First-principles data

At the r2SCAN level, kotulskite (PdTe) (P63/mmc) shows a formation enthalpy of -0.36 eV per atom. Experiment gives PdTe (P63/mmc) a formation enthalpy of -37.7 kJ/mol (kotulskite, 298.15 K).
At the PET-OMAD-S (machine-learned potential) level, chalcopyrite-type NaPN₂ ((001) in-plane biaxial strain of +1.5%) shows a direction-averaged lattice contribution to the thermal conductivity at 300 K of 15.52 W/mK, a lattice thermal conductivity perpendicular to the c axis at 300 K of 17.63 W/mK, a c-axis κ_lat at 300 K of 11.29 W/mK and an average lattice thermal conductivity of the isotopically pure crystal at 300 K of 15.53 W/mK.
According to r2SCAN, B2 AuZn (Pm-3m, no. 221) (+1% strain along [111], no Poisson relaxation) has a product of resistivity and electron mean free path in the ab plane of 8.217 10⁻¹⁶ Ω m² and a ρ0λ along c of 8.082 10⁻¹⁶ Ω m².
According to PBEsol, hexagonal ZnTe (P6₃mc, no. 186) has a lowest Γ-point phonon frequency excluding acoustic modes (imaginary reported as negative) of 44.23 cm^-1, a direction-averaged lattice contribution to the thermal conductivity at 300 K of 16.89 W/mK, a lattice thermal conductivity perpendicular to the c axis at 300 K of 16.77 W/mK and an average lattice thermal conductivity of the isotopically pure crystal at 300 K of 17.52 W/mK. When ZnTe (F-43m) is measured, the thermal conductivity is 0.18 W/(cm K) (300 K, lattice part) and the thermal conductivity is 18 W/(m K) (300 K).
At the PET-OMAD-S (machine-learned potential) level, Al1 Li2 Pd1 (F-43m, no. 216) shows an isotropic shear modulus μ (Hill approximation) of 30.48 GPa, a Young's modulus E in the Hill approximation of 79.94 GPa, a second-order elastic constant C11 of 91.57 GPa, a second-order elastic constant C12 of 60.21 GPa, a second-order elastic constant C44 of 47.45 GPa and a ν (Hill average) of 0.311.
At the PBEsol level, Nb₂SC MAX phase shows an atomic volume of 13.4 Å^3/atom.
At the PBEsol level, epsilon-ZrH2 (I4/mmm) (at 15 GPa) (remark: doubtful) shows a θD from elastic constants of 440.9 K.
At the rev-vdW-DF2 level, rock-salt TiC (Fm-3m) (+1.2% biaxial strain in the (001) plane) shows a computed energy gap of 0.00 eV.
At the PBE level, NiRuCu2 (I4/mmm) (on the lattice of NiAgCu2) shows a total magnetic moment per atom of 0.55 μ_B/atom.
At the PBEsol level, AlB2-type MgB₂ (remark: doubtful) shows a second-order elastic constant C12 of 66.39 GPa.
According to GW (G0W0 from PBEsol), C1 Li1 (Immm, no. 71) has a computed minimum direct energy gap of 5.611 eV.
According to LDA, L12 AlCu3 (Pm-3m) has a DOS near EF (about ±0.4 eV) of 0.292 states/eV per atom and a mixing energy relative to Cu and Al in the Fm-3m structure of -197.6 meV per atom.
At the PET-OMAD-S (machine-learned potential) level, antiperovskite Ti₃InC (Pm-3m, no. 221) (remark: without LO-TO splitting) shows a highest Γ-point phonon frequency of 653 cm^-1.
According to PBE, rock-salt InP (Fm-3m) has an atomic volume of 21.2 Å^3/atom. In the lab, InP (F-43m) shows a volume of 25.41 Å³/atom (diffraction).
At the r2SCAN level, Cs₂AgSbCl₆ double perovskite (external pressure of 4 GPa) shows a harmonic mean of the directional hole effective masses of 0.338 m0.
At the PBE level, Os (P63/mmc) (at 6 GPa) shows a θD from elastic constants of 476.5 K. As measured, Os (P63/mmc) at ambient pressure has a Debye temperature of 500 K (low-temperature value).
According to PET-OMAD-S (machine-learned potential), N1 Ru1 V1 (P4/nmm, no. 129) has a compression modulus of 297 GPa.
According to r2SCAN, C1 Mo1 Si1 W1 (Pmm2, no. 25) has a DOS near EF (about ±0.2 eV) of 0.443 states/eV per atom, an average Fermi velocity of 3.929 10⁵ m/s, a direction-averaged ωp of 4.181 eV and a mean ρ0 × λ over crystal directions of 13.36 10⁻¹⁶ Ω m².
According to PET-OMat-S (machine-learned potential), α-Ca has an atomic volume of 42.1 Å^3/atom. Measurements on it find a volume of 43.34 Å³/atom (diffraction).
At the rev-vdW-DF2 level, L12 TiPd3 (Pm-3m) shows an atomic volume of 14.9 Å^3/atom. When it is measured, the volume is 13.94 Å³/atom (diffraction).
At the HSE06@PBE level, beta-Y2Si2O7 (C2/m) shows a computed energy gap of 6.69 eV.
At the PBEsol level, pyrite-type PtP2 (Pa-3) shows an atomic volume of 15.4 Å^3/atom. Experimentally, PtP2 (Pa-3) has a volume of 15.40 Å³/atom (diffraction).
According to LDA, Al3 In1 P4 (P-4m2, no. 115) (at the lattice parameters of InGa₃P₄) has an average electron effective mass of 0.32 m0.
According to PET-MAD-S 1.6 (machine-learned potential), C1 Ta1 W1 (P3m1, no. 156) has a compression modulus of 292 GPa.
According to PBEsol, C1 N2 Nb1 Ti2 (P3m1, no. 156) (at the lattice parameters of Hf₂NbCN₂) has a DOS near EF (about ±0.2 eV) of 0.453 states/eV per atom, a direction-averaged ωp of 5.523 eV, a ħω_p,ab of 5.580 eV, a free-carrier plasma energy in the c direction of 5.407 eV, a mean ρ0 × λ over crystal directions of 9.274 10⁻¹⁶ Ω m² and a product of resistivity and electron mean free path in the ab plane of 9.113 10⁻¹⁶ Ω m².
At the WC level, Na2O (Fm-3m) (at 15 GPa) shows an average electron effective mass of 0.36 m0.
At the PBE level, C2 Nb1 Ta1 (P-4m2, no. 115) shows a lowest Γ-point phonon frequency excluding acoustic modes (imaginary reported as negative) of 130.0 cm^-1.
At the MACE-MPA-0 (machine-learned potential) level, CsCl-type TiAl (at the lattice parameters of TiMo) shows a second-order elastic constant C11 of 50.81 GPa, a second-order elastic constant C12 of 134.4 GPa and a second-order elastic constant C44 of 81.94 GPa.
At the PBEsol level, C1 Si1 W2 (Pmm2, no. 25) shows a formation enthalpy of 0.06 eV per atom.
According to PBEsol, rock-salt HfC (Fm-3m) has an electron-phonon coupling parameter of 0.177 and a 300 K electron mean free path of 24.22 nm.
At the PBEsol level, cubic BN (+1% biaxial (111) strain at constant perpendicular cell length) shows a computed energy gap of 4.29 eV. In experiments on unstrained BN (zincblende, F-43m), the band gap is 6.36 eV (298 K).
According to PBE, Pb2 S1 Se1 (P4/mmm, no. 123) (remark: doubtful: it includes the strain energy of another functional's geometry) has an alloy formation enthalpy from the Fm-3m parent compounds PbSe and PbS of 11.95 meV per atom.